Computed values

formula; space group; system; functional; remark; calculated bandgap energy [eV]; experiment
C5HfNb2Ta2; R-3m; -; DFT-PBE; -; 0.0; -
C2SiSn; P-4m2; biaxially strained by +0.8% in the (001) plane; PBE0; -; 2.9; -
S2SeTeZn4; P3m1; +4.5% uniaxial deformation along [0001], cell otherwise fixed; PBE+D3(BJ); doubtful: so small a gap may close between the k-points; 0.1; -
Ga6NP5; C222; -; HSE06@PBE; -; 1.5; -
CdO7V2Zn; C2; C2 ordering, 33% unlike pairs; DFT-HSE06; -; 3.7; -
SrGdCu10; P6/mmm; -; DFT-r2SCAN; -; 0.0; -
WMoSe4; -; sheet; HSE06@PBE; -; 1.9; -
Ca5OSe4; I4/mmm; at a pressure of 8 GPa; PBE+D2; -; 1.4; -
MoSe2Te2Ti; P-6m2; -; PBE+D3(BJ); -; 0.0; -
pre-perovskite PbTiO3; I4/m; +2% biaxial strain in the (001) plane; DFT-PBEsol; -; 2.3; -
PdPtTe2; P-3m1; +2.4% uniaxial strain along [1-100]; revPBE; -; 0.0; -
antiperovskite Fe3RhN; Pm-3m; -; DFT-PBEsol; -; 0.0; -
Ag6SnZn; Pmm2; -; DFT-PBEsol; -; 0.0; -
AuCl4Sc; C2/m; -; PBE+D3(BJ); -; 1.1; -
HfO4Si; F-43m; -; HSE06@PBE; -; 6.4; HfO4Si (amorphous): band gap = 6.0 eV
HgPt2Te3; P-3m1; -; HSEsol; -; 0.0; -
Ge2SSe; -; sheet; DFT-PBEsol; -; 1.0; -
Bi3GeScSe7; P3m1; -; GW (G0W0@PBE); -; 1.0; -
HgS4Zn3; P3m1; biaxially strained by -0.75% in the (0001) plane; DFT (LDA); -; 0.6; -
NiCu2Al; F-43m; -; DFT-r2SCAN; -; 0.0; -
sellaite (F2Mg); -; -; GW (G0W0@PBE); -; 11.1; band gap = 12.2 eV
MoP2; C2/m; biaxially strained by +1.5% in the (001) plane; DFT-PBE; -; 0.0; unstrained MoP2 (orthorhombic Cmc21): band gap = 0 eV (metallic, no gap)
AlHf2KO6; P4/mmm; -; DFT-r2SCAN; -; 0.6; -
HfO4Ti; I4_1md; biaxially strained by +1.5% in the (001) plane; DFT-HSE06; -; 3.9; HfO4Ti (orthorhombic, Pbcn): optical gap = 3.42 eV (film, annealed, indirect allowed transition, XPS Hf:Ti 0.38:0.62, optical absorption)